Simulation summary

With DFT-PBEsol, we obtain for SnPb2SiO8 [Cmmm] a cell volume per atom of 11.9 Å³/atom.

With hybrid DFT (HSE06), we obtain for Y6C2NO3 [C2/m] (at 6 GPa) a cell volume per atom of 14.3 Å³/atom.

With r2SCAN+D4, we obtain for Cd1 In4 Mg4 Zn3 [P-43m, No. 215] a cell volume per atom of 22.1 Å³/atom.

Calculations on LiNbO3-type MgSiO3 (P = 1.5 GPa) with rMS-RPBEl yield a cell volume per atom of 8.6 Å³/atom. When MgSiO3 (Pbca) at ambient pressure is measured, the volume is 10.42 Å³/atom (diffraction).

With hybrid DFT (HSE06), we obtain for β-CoGa (P = 3 GPa) a cell volume per atom of 11.3 Å³/atom. When CoGa (Pm-3m) at ambient pressure is measured, the volume is 11.92 Å³/atom (diffraction).

Calculations on Br3 I2 In4 Tl1 [Imm2, No. 44] with PET-MAD-S 1.6 (machine-learned potential) yield a cell volume per atom of 38.6 Å³/atom.

Calculations on Sr2HfS4 [I4/mmm] with DFT (r2SCAN) yield a cell volume per atom of 25.8 Å³/atom.

Calculations on Ba1 O6 Sb1 Sc1 Sr1 [F-43m, No. 216] with DFT-PBEsol yield a cell volume per atom of 13.4 Å³/atom.

Calculations on Cs1 F6 K1 Sb1 [P3m1, No. 156] with DFT-PBEsol yield a cell volume per atom of 18.0 Å³/atom.

Calculations on Al2 Cu2 Ni1 Pt1 Ti2 [P-4m2, No. 115] with DFT (r2SCAN) yield a cell volume per atom of 13.6 Å³/atom.

Calculations on Ba1 F6 W1 [Fm-3m, No. 225] (+2% [001] uniaxial strain) with vdW-DF3-opt1 yield a cell volume per atom of 23.9 Å³/atom.

With hybrid DFT (HSE06), we obtain for W2ZnO4 [Fd-3m] a cell volume per atom of 11.0 Å³/atom.

Calculations on Ca2 O3 Zn1 [Pnma, No. 62] with hybrid DFT (HSE06) yield a cell volume per atom of 12.6 Å³/atom.

With r2SCAN-L, we obtain for Al3 Cu1 Ni1 Pt1 [P4mm, No. 99] a cell volume per atom of 13.1 Å³/atom.

With DFT (LDA), we obtain for CaF2-type NiSi2 ((110)-plane biaxial strain: +1.5%) a cell volume per atom of 13.0 Å³/atom. As measured, unstrained NiSi2 (Fm-3m) has a volume of 13.17 Å³/atom (diffraction).

With SevenNet-l3i5 (machine-learned potential), we obtain for rock-salt ScSe [Fm-3m] (+1.5% biaxial strain in the (110) plane) a cell volume per atom of 20.8 Å³/atom. Experiment gives unstrained ScSe (Fm-3m) a volume of 20.09 Å³/atom (diffraction).

With hybrid DFT (HSE06), we obtain for As2 Nb1 Si2 Ti1 [P4mm, No. 99] a cell volume per atom of 15.7 Å³/atom.

With HSEsol, we obtain for Bi1 Li2 Rb4 Sb1 [Amm2, No. 38] a cell volume per atom of 39.1 Å³/atom.

With MS-B86bl, we obtain for Cu2 Mg3 Rh1 [P4/mmm, No. 123] a cell volume per atom of 15.4 Å³/atom.

Calculations on TiAl2 [Cmmm] (-1% biaxial strain in the (100) plane) with MS-B86bl yield a cell volume per atom of 15.8 Å³/atom. Experimentally, unstrained TiAl2 (Cmmm) has a volume of 16.09 Å³/atom (diffraction).

Calculations on TiPd2Zn [I4/mmm] with DFT (r2SCAN) yield a cell volume per atom of 14.5 Å³/atom.

Calculations on Al2 As1 Ga2 P3 [R3m, No. 160] with rev-vdW-DF2 yield a cell volume per atom of 21.5 Å³/atom.

Calculations on Ag1 Al1 Se2 [P-4m2, No. 115] ((001)-plane biaxial strain: +1.5%) with DFT-PBEsol yield a cell volume per atom of 24.3 Å³/atom. Measurements on unstrained Ag1 Al1 Se2 (I-42d) find a volume of 23.83 Å³/atom (diffraction).

With DFT-PBEsol, we obtain for Au2 Ba1 In1 S4 [I222, No. 23] a cell volume per atom of 23.5 Å³/atom.